DFT results

## CBr$_2$Se$_4$ (No. 33), -0.75% uniaxial strain parallel to [010]
r²SCAN+D3(BJ) results
remark: doubtful: it relaxed to a cell whose proportions differ from the given one's by over 8%
average volume per atom: 26.8 Å³/atom
measured: unstrained CBr2Se4 (Pna21): volume 26.82 Å³/atom (diffraction)

## CaAu$_4$Bi$_2$ (No. 166)
HSE06 results
DOS near E$_F$ (about ±0.2 eV): 0.273 states/eV per atom